Simulation summary

With DFT (PBEsol), we obtain for γ-Nb$_4$N$_3$ (I4/mmm, #139) a density of states within about 0.2 eV of the Fermi energy of 0.404 states/eV per atom.
Calculations on the (11$\bar{2}$0) surface of CdSiN$_2$ (R3m, #160) (7.8 Å thick) with PET-MAD-S 1.6+D3(BJ) (machine-learned potential) yield a surface energy per unit area of 0.70 J/m2.
Calculations on an I$_\text{Te}$ center in a sheet of HfSiTe (in-plane ε$_{xx}$ = ε$_{yy}$ = +0.5%, 1/8 substitution) with DFT (PBEsol) (remark: doubtful) yield an energy of substitution of -0.04 eV.
Calculations on Mg$_2$LaTaO$_6$ (R$\bar{3}$, #148) with RPBE yield an average electron effective mass of 1.56 m_0.
Calculations on the (100) surface of CrTaO$_4$ (Cmmm, #65) (9.7 Å thick) with DFT (PBEsol) yield a net magnetization of 0.49 Bohr magnetons per atom.
With DFT (LDA), we obtain for rock-salt AlAs (Fm$\bar{3}$m, #225) (remark: doubtful) a density of states within about 0.4 eV of the Fermi energy of 0.344 states/eV per atom.
With DFT (PBEsol), we obtain for a neutral Pd$_\text{Pt}$ center in PtPdTe$_4$ (P2$_1$/c, #14) (24 atoms per supercell, pure elements as reference) a ΔE$_f$ of -0.11 eV.
With optB88-vdW, we obtain for a sheet of TaSe$_2$ (P6$_3$/mmc, #194) (1-layer) a WF of 5.54 eV. In the lab, TaSe2 (P63/mmc) shows a work function of 5.5 eV (film, 4 layers, in-situ ultraviolet photoemission).
With LAK, we obtain for ordered Sn$_{0.125}$Si$_{0.375}$Ge$_{0.5}$ (P3m1, #156) a density of states within about 0.4 eV of the Fermi energy of 0.052 states/eV per atom.
Calculations on a sheet of In5GaSe5S (Cm) (2 layers) with PBE+D3(BJ) yield a nearest-neighbor distance averaged over all atoms of 2.580 angstrom, a vertical height h between the lowest and highest atoms of 13.77 angstrom and an average interlayer spacing of 8.268 angstrom.
With HSE06@PBE, we obtain for the (010) surface of ordered In$_{0.5}$Al$_{0.5}$P$_{0.25}$As$_{0.75}$ (Cm, #8) (10.2 Å thick) a calculated bandgap energy of 1.45 eV.
With DFT (PBE), we obtain for the (100) surface of Pb$_4$SnSe$_5$ (I4/mmm, #139) (6.4 Å thick) a calculated bandgap energy of 0.00 eV.
Calculations on Sc$_5$AlN$_6$ (C2/m, #12) with PET-OMAD-S (machine-learned potential) (remark: without LO-TO splitting) yield a highest phonon wavenumber at q = 0 (without LO–TO splitting) of 680 1/cm.
Calculations on Cs2SnBr3Cl3 (Fmm2) with DFT (PBEsol) yield an enthalpy of formation of -1.50 eV atom⁻¹.
Calculations on a sheet of ordered Sn$_{0.5}$Ge$_{0.5}$Se (Pmc2$_1$, #26) (1-layer) with DFT (LDA) (remark: doubtful) yield an ionization potential (IP) of 4.98 eV.
Calculations on a neutral Si-on-Ge antisite in GeSi4 (R-3m) (30-atom cell, Ge-rich) with PET-MAD-S 1.6 (machine-learned potential) yield a ΔE$_f$ of -0.02 eV.
Calculations on a neutral Ta vacancy (site 2 of 2) in LaYTa2O8 (C2) (24-atom cell) with DFT (r2SCAN) yield a calculated largest energy gap near the Fermi level of 3.121 eV and a calculated occupied-unoccupied gap of 0.729 eV.
With PET-OMat-S (machine-learned potential), we obtain for a neutral Ru$_\text{Mo}$ center in Mo$_2$RuCo (P4/mmm, #123) (32 atoms per supercell, pure elements as reference) a ΔE$_f$ of -0.04 eV.
Calculations on HfSiC$_2$ (P6$_3$mc, #186) with DFT (PBEsol) yield an enthalpy of formation of -0.06 eV atom⁻¹.
Calculations on a (0001) film of Ga$_2$O$_3$ (around 9 angstroms thick, outermost gallium swapped out for aluminum) with DFT (PBEsol) yield an ionization potential (IP) of 6.90 eV.
Calculations on a (001) film of MnP (about 9 Å thick) with DFT (PBEsol) (remark: doubtful) yield a unit cell dimension a of 2.900 angstrom, a unit-cell parameter b of 5.248 angstrom, a nearest-neighbor distance averaged over all atoms of 2.229 angstrom and a vertical height h between the lowest and highest atoms of 7.922 angstrom.
Calculations on TiSiC$_2$ (P6$_3$mc, #186) with DFT (PBE) yield a calculated minimum direct energy gap of 1.218 eV.
Calculations on a (010) film of Sc$_2$Pt$_3$Si$_2$ (around 9 angstroms thick, outermost scandium swapped out for lutetium) with DFT (PBEsol) yield a nearest-neighbor distance averaged over all atoms of 2.531 angstrom, a vertical height h between the lowest and highest atoms of 7.187 angstrom and a substituent–host nearest-neighbor distance in the film of 2.829 angstrom.
With DFT (PBE), we obtain for the (11$\bar{2}$0) surface of ordered Cd$_{0.5}$Hg$_{0.5}$S$_{0.5}$Se$_{0.5}$ (P3m1, #156) (4.3 Å thick) an EA of 4.03 eV.
With rev-vdW-DF2, we obtain for a 2D sheet of GeBiSbTe4 (C2/m) (number of layers: 1) a calculated minimum direct energy gap of 0.968 eV. In the lab, bulk GeBiSbTe4 (trigonal, R-3m) shows a band gap of 0.2 eV.
Calculations on B2 RuTi (Pm-3m) with DFT (PBEsol) yield a density of states within about 0.2 eV of the Fermi energy of 0.254 states/eV per atom and an average v$_F$ of 7.313 10⁵ m/s.
Calculations on ordered Ta$_{0.5}$Nb$_{0.5}$VO$_5$ (Pm, #6) with DFT (PBEsol) (remark: doubtful: it relaxed to a cell whose proportions differ from the given one's by over 8%) yield an enthalpy of formation of -2.51 eV atom⁻¹.
With DFT (r2SCAN), we obtain for a neutral S$_\text{Se}$ center in a sheet of HfSSe (36 atoms per supercell, pure elements as reference) a ΔE$_f$ of -0.42 eV.
Calculations on the (110) surface of Mn$_2$IrGe (F$\bar{4}$3m, #216) (6.2 Å thick) with DFT (LDA) (remark: doubtful: it includes the strain energy of another functional's geometry) yield a surface energy per unit area of 2.37 J/m2.
Calculations on Pt2GeSi (Pmc21) with DFT (PBE) yield a unit cell dimension a of 3.688 angstrom, a unit-cell parameter b of 6.098 angstrom, a cell parameter along the c axis of 5.748 angstrom, a ρ of 12.61 g/cm³, a nearest-neighbor distance averaged over all atoms of 2.450 angstrom and a shortest nearest-neighbor distance of 2.406 angstrom.
With MACE-MPA-0 (machine-learned potential), we obtain for Sc$_4$CN$_3$ (Pm$\bar{3}$m, #221) a compression modulus of 171 GPa.
With PET-OMat-S (machine-learned potential), we obtain for MnFe3B2 (Fmm2) a compression modulus of 155 GPa.